{"compound": "Cu2SbPS8", "space_group": "C2, no. 5", "method": "PET-OMAD-S+D3(BJ) (machine-learned potential)", "formation energy per atom [eV per atom]": -0.1}
{"compound": "KNaTeBr6", "space_group": "P312, no. 149", "system": "uniaxial [11-20] strain of -0.5%", "method": "PET-OMat-S (machine-learned potential)", "volume [Å³/atom]": 39}
{"compound": "ZrPtCoZn", "space_group": "I-4m2, no. 119", "method": "DFT (PBEsol)", "formation energy per atom [eV per atom]": -0.5}
{"compound": "MgPtCuTl", "space_group": "F-43m, no. 216", "method": "RPA@r2SCAN", "formation energy per atom [eV per atom]": -0.2}
{"compound": "Ga4TeSeS2", "space_group": "Cm, no. 8", "method": "HSEsol", "computed direct band gap [eV]": 1.661}
{"compound": "ZrCoAs", "space_group": "F-43m, no. 216", "system": "biaxial ε∥ = +2.4%, (001) plane", "method": "r2SCAN-L", "volume [Å³/atom]": 17}
{"compound": "Pb2ZnSnSe4", "space_group": "P2/m", "method": "DFT (r2SCAN)", "lowest zone-center optical phonon frequency (negative if imaginary) [1/cm]": -68.09}
{"compound": "Cs2RbAsF6", "space_group": "Fm-3m, no. 225", "system": "uniaxial [110] strain of +1.6%", "method": "DFT (LDA)", "computed direct band gap [eV]": 4.340}
{"compound": "RbCuSeTe2", "space_group": "C2/c", "method": "r2SCAN+D4+SOC", "computed band gap [eV]": 0.0}
{"compound": "KNaMg2Si4O10F2", "space_group": "C2/m, no. 12", "method": "hybrid DFT (HSE06)", "computed band gap [eV]": 7.2}
{"compound": "Cs2Y2CaMgSe6", "space_group": "Amm2, no. 38", "method": "PET-MAD-S 1.6 (machine-learned potential)", "B0 [GPa]": 22}
{"compound": "hexagonal ZnS", "system": "shear strain of +6.75% between the [1-100] and [0001] directions", "experiment": "unstrained ZnS (F-43m): highest zone-centre phonon 276.9 cm⁻¹ (inelastic neutron scattering at room temperature)", "method": "PET-OMat-S+D3(BJ) (machine-learned potential)", "remark": "without LO-TO splitting", "highest Γ-point phonon frequency [1/cm]": 341}
{"compound": "Au2CdSnS3Te", "space_group": "Cm, no. 8", "method": "hybrid DFT (HSE06)", "remark": "doubtful", "computed band gap [eV]": 0.5}
{"compound": "Cu2CdGeSe3Te", "space_group": "Cm", "system": "+0.5% uniaxial strain along [010]", "method": "MACE-MPA-0 (machine-learned potential)", "strain energy [meV atom⁻¹]": 0.099, "σ_uniaxial (tensile > 0) [GPa]": 0.249}
{"compound": "W2IrRu", "space_group": "Cmmm", "method": "DFT (PBEsol)", "DOS within ~0.2 eV of EF [states/eV per atom]": 0.755, "shear modulus (VRH average) [GPa]": 174.1, "E_Hill [GPa]": 447.5, "unscreened plasma energy averaged over polarisation directions [eV]": 7.889, "(ρλ)_avg over directions [10⁻¹⁶ Ω m²]": 5.710, "ν_VRH": 0.285}
{"compound": "Ta2S5", "space_group": "C2/c", "method": "vdW-DF2", "computed band gap [eV]": 0.4}